Q: What does ωB97X give for Al4In2PSb5 [Cm] ((001) in-plane biaxial strain of -1.2%)?
A: The calculated smallest direct gap is 5.328 eV.

Q: What does HSEsol give for the niobium manganese telluride NbMn2Te6 [C2/m] ((010) in-plane biaxial strain of +1.6%)?
A: The maximum site-projected spin moment is 3.999 μB.

Task: estimate the HSE06+D3 result for triclinic tetrathiafulvalene (C6H4S4) (external pressure of 3 GPa).
Answer: average volume per atom 12.4 Å3/atom
Measurements on C6H4S4 (P-1) at ambient pressure find a volume of 14.46 Å³/atom (100 K, diffraction).

Task: estimate the rev-vdW-DF2 result for HCl3 [P21/m].
Answer: calculated smallest direct gap 1.957 eV

Q: What does PBEsol give for Nb2MoIr3Co6 [Pmmm] (+2.4% biaxial strain in the (001) plane)?
A: The magnetic moment per atom is 0.07 μB per atom.

Task: estimate the PET-OMat-S (machine-learned potential) result for VMnCo4Ga2 [R-3m] (R-3m order with 100% unlike pairs).
Answer: average volume per atom 11.8 Å3/atom

Q: What does LDA give for CH5NO2 [Pc] (external pressure of 2 GPa)?
A: The calculated energy band gap is 4.28 eV.

Task: estimate the HSE06 result for W2Mo4AlGa intermetallic [P1].
Answer: density of states within about 0.4 eV of the Fermi energy 0.359 states/eV per atom

Task: estimate the LC-ωPBE result for TaCsAs2O8 [C2/m] ((010) in-plane biaxial strain of -0.5%).
Answer: calculated energy band gap 10.78 eV

Q: What does r²SCAN0 give for Hf5S4Se6 [C2/m]?
A: The calculated smallest direct gap is 2.361 eV.

Task: estimate the LDA result for Al7GaP2As6 [Pmm2] (remark: doubtful: it includes the strain energy of another functional's geometry).
Answer: E_f -0.48 eV per atom

Task: estimate the MACE-MPA-0 (machine-learned potential) result for FePd6Ni intermetallic [P4/mmm].
Answer: average volume per atom 14.6 Å3/atom

Task: estimate the MACE-MPA-0 (machine-learned potential) result for Ir5Ni intermetallic [Amm2].
Answer: average volume per atom 14.0 Å3/atom

Q: What does PBEsol give for an ultrathin sheet of hafnium titanium telluride Hf3TiTe8?
A: The density of states within about 0.2 eV of the Fermi energy is 0.338 states/eV per atom.

Q: What does PBEsol+DMFT give for the chromium tantalum hafnium carbide Cr2TaHfC4 [P2/m] (remark: not the ground state)?
A: The largest persistent d-electron local moment in the paramagnet is 1.478 μB, the largest instantaneous d-shell moment m_inst is 2.341 μB and the mass enhancement factor is 2.883.

Task: estimate the HSE06 result for AlGaB2As4 [Ima2].
Answer: calculated energy band gap 1.22 eV

Task: estimate the HSE06 result for SrHOCl [C2/m].
Answer: calculated smallest direct gap 6.425 eV

Q: What does r2SCAN give for PuGe3 [Pm-3m] (remark: not the ground state)?
A: The magnetic moment per atom is 0.00 μB per atom.

Q: What does PET-MAD-S 1.6 (machine-learned potential) give for LaAg2AlPb [I4mm] (I4mm order with 100% unlike pairs)?
A: The average volume per atom is 23.4 Å3/atom.

Q: What does BLYP give for FeCo2Rh intermetallic [Pnma]?
A: The magnetic moment per atom is 1.46 μB per atom.

Q: What does HSE06 give for YAgAl intermetallic [Imm2]?
A: The average volume per atom is 21.7 Å3/atom.

Q: What does PBEsol give for the scandium nickel telluride Sc7Ni2Te2 [Imm2]?
A: The unit cell dimension a is 3.620 angstrom, the b-axis lattice constant is 14.26 angstrom, the cell parameter along the c axis is 8.856 angstrom, the ρ is 4.992 g cm⁻³ and the mean NN distance is 2.686 angstrom.

Task: estimate the PBEsol+DMFT result for the molybdenum manganese germanide MoMnGe [P-62m].
Answer: largest persistent d-electron local moment in the paramagnet 2.011 μB and largest instantaneous d-shell moment m_inst 2.640 μB

Task: estimate the PBEsol result for the scandium aluminum niobium oxide Sc2AlNbO7 [C2/m] (C2/m ordering, 0% unlike pairs).
Answer: onset of the high-absorption region (α ≥ 10/μm) 4.154 eV, reflectance (589 nm) 13.55 %, index of refraction at 589 nm 2.164, 589 nm extinction coefficient 0.035, index of refraction at 193 nm 2.310 and 193 nm extinction coefficient 1.059